DFT results

Calculations on AgCuAsO4 [I-4, tetragonal] with LDA+U yield a net magnetic moment μ of 0.14 μ_B/atom.
Calculations on FePdNi [I4mm, tetragonal] with LDA yield a net magnetic moment μ of 1.23 μ_B/atom.
With PBEsol, we obtain for Cr5S4 [I4/m, tetragonal] (on the lattice of V5S4) a net magnetic moment μ of 0.21 μ_B/atom.
With PBEsol+U, we obtain for Ca2Mn3As2O2 [I-4m2, tetragonal] a net magnetic moment μ of 0.53 μ_B/atom.
Calculations on MnIrCoSi [F-43m, cubic] (at 12 GPa) with r2SCAN yield a net magnetic moment μ of 1.25 μ_B/atom.
With r2SCAN, we obtain for L12 MnNi3 (+1.6% biaxial strain in the (001) plane) a net magnetic moment μ of 1.40 μ_B/atom. When unstrained MnNi3 (Cu3Au type (L1_2), Pm-3m) is measured, the saturation moment per atom is 1.02 μB.
Calculations on Sr2RuCdO6 [C2/m] with AM05 yield a net magnetic moment μ of 0.20 μ_B/atom.
With r2SCAN, we obtain for NaPrSe2 [R-3m, rhombohedral] a net magnetic moment μ of 0.50 μ_B/atom.
With PBEsol, we obtain for EuMoCoP2 [I-4m2] (on the lattice of EuFeCoP2) a net magnetic moment μ of 1.39 μ_B/atom.
Calculations on YMoO3 [Pnma, orthorhombic] with r2SCAN+D3(BJ)-ATM (remark: not the ground state) yield a net magnetic moment μ of 0.60 μ_B/atom.
Calculations on CoPt4Ni [P4/mmm] with LDA yield a net magnetic moment μ of 0.61 μ_B/atom.
Calculations on Mn3PdAs [P-4m2, tetragonal] with r2SCAN yield a net magnetic moment μ of 0.00 μ_B/atom.
With rVV10, we obtain for MoV2S4Se2 [P-3m1, trigonal] a net magnetic moment μ of 0.16 μ_B/atom.
Calculations on Y2MnRu3Si4 [C222, orthorhombic] with r2SCAN+rVV10 yield a net magnetic moment μ of 0.26 μ_B/atom.
Calculations on NbFeNiIn [Imm2] with r2SCAN+rVV10 yield a net magnetic moment μ of 0.51 μ_B/atom.
Calculations on HfCrSi2C4 [P3m1, trigonal] with rMS-RPBEl yield a net magnetic moment μ of 0.25 μ_B/atom.
With PBEsol, we obtain for Mn2CoSn [F-43m, cubic] (remark: doubtful) a net magnetic moment μ of 0.75 μ_B/atom. Measurements on Mn2CoSn (F-43m) find a saturation moment per atom of 0.745 μB (polycrystal, 5 K, SQUID).
Calculations on Ba2FeTaO6 [Fm-3m, cubic] (on the lattice of Ba2AlTaO6) with TASK yield a net magnetic moment μ of 0.50 μ_B/atom.
With LDA+SOC, we obtain for MgCrO2 [P4/mmm] (remark: not the ground state) a net magnetic moment μ of 0.91 μ_B/atom.
Calculations on Ti3Mn2Fe [P4/mmm, tetragonal] (+1.5% biaxial strain in the (001) plane) with r2SCAN (remark: doubtful) yield a net magnetic moment μ of 0.38 μ_B/atom.
With r2SCAN, we obtain for SrMn2Sb2 [P-3m1, trigonal] (-1% biaxial strain in the (0001) plane) (remark: not the ground state; doubtful: it relaxed to a cell whose proportions differ from the given one's by over 8%) a net magnetic moment μ of 1.97 μ_B/atom.
Calculations on TcNiPdSe6 [P312, trigonal] with LDA (remark: doubtful: a missing or small moment may come from starting with too little spin, or none) yield a net magnetic moment μ of 0.00 μ_B/atom.
Calculations on Fe3Ga [Immm, orthorhombic] with HSE06 yield a net magnetic moment μ of 2.18 μ_B/atom.
Calculations on VFe3O6 [R3] with r2SCAN (remark: not the ground state; doubtful) yield a net magnetic moment μ of 1.30 μ_B/atom.